Calculated properties

| compound | symmetry | experiment | functional | remark | formation energy from the elements [eV/atom] |
|---|---|---|---|---|---|
| CH7P7Se4 | #7 | - | rVV10 | - | 0.1 |
| BiCdP | #5 | - | PBEsol | - | 0.1 |
| C2SiTi | #160 | - | HSE06 | doubtful: it includes the strain energy of another functional's geometry | -0.2 |
| Ag2Co8Ni | #12 | - | r2SCAN | - | 0.2 |
| Fe4Ga3Ge | P4/mmm | - | AM05 | doubtful: it includes the strain energy of another functional's geometry | -0.1 |
| Ba2S2SeTe | #6 | - | rev-vdW-DF2 | - | -1.4 |
| B3Nb | #166 | - | HSE06 | doubtful: it includes the strain energy of another functional's geometry | -0.6 |
| AsFSr2 | #166 | - | PBEsol | - | -2.0 |
| Pb3Se9SrTa2 | #164 | - | MS0 | doubtful: it includes the strain energy of another functional's geometry | -0.5 |
| Ag2AlTi | #225 | - | RPA@r2SCAN | - | -0.1 |
| CoMnPtV | #47 | - | PBEsol | doubtful | -0.3 |
| Pd2Ta3 | #139 | - | LAK | doubtful: it includes the strain energy of another functional's geometry | -0.2 |
| CSe2 (carbon diselenide) | #64 | - | r2SCAN | doubtful: it includes the strain energy of another functional's geometry | 0.6 |
| Ge4SSe3 | #65 | - | PET-OMat-S (machine-learned potential) | - | -0.2 |
| AgMg3RhY3Zn | #174 | - | PBEsol | - | -0.4 |
| CaZn2O3 | Immm | - | RPA@r2SCAN | - | -2.1 |
| In2TiFCl4 | P4/mmm | - | r2SCAN | - | -1.7 |
| Cu5In2Sn | #139 | - | PET-OMat-S (machine-learned potential) | - | 0.1 |
| InPbSb | #160 | - | PET-OMAD-S (machine-learned potential) | - | 0.0 |
| Ti2CoCu | I4/mmm | - | r2SCAN+rVV10 | - | -0.1 |
| CaLaNi4Ge4 | P4/mmm | - | r2SCAN | doubtful: it includes the strain energy of another functional's geometry | -0.6 |
| Cu3Se2 | #155 | Cu3Se2 (P-421m): formation enthalpy = -98.9 kJ/mol (powder, 298.15 K, calorimetry) | HSE06 | - | -0.2 |
| GeSSe9Ti4 | #8 | - | PET-OMat-S (machine-learned potential) | doubtful: it includes the strain energy of another functional's geometry | -0.9 |
| CdSnMg2Te4 | I-4 | - | LDA | - | -0.5 |
| AgAl6Cu3 | #156 | - | r2SCAN | - | -0.1 |
| Ag7Ga | #69 | - | PET-OMAD-S (machine-learned potential) | - | 0.0 |
| rock-salt yttrium(III) nitride | #225 | formation enthalpy = -71 kcal/mol, or -1.54 eV/atom (298 K) | TM | - | -1.8 |
| Co8IrNi | #156 | - | r2SCAN | doubtful: it includes the strain energy of another functional's geometry | 0.0 |
| Ni4Ti5W | #123 | - | r2SCAN | doubtful: it includes the strain energy of another functional's geometry | -0.3 |
| Cu4S | #114 | - | mBEEF | doubtful: it includes the strain energy of another functional's geometry | 0.2 |
| Pb2Si3Sn3 | #156 | - | MS2 | - | 0.4 |
| Ni2PtTa | #123 | - | HSE06 | - | -0.4 |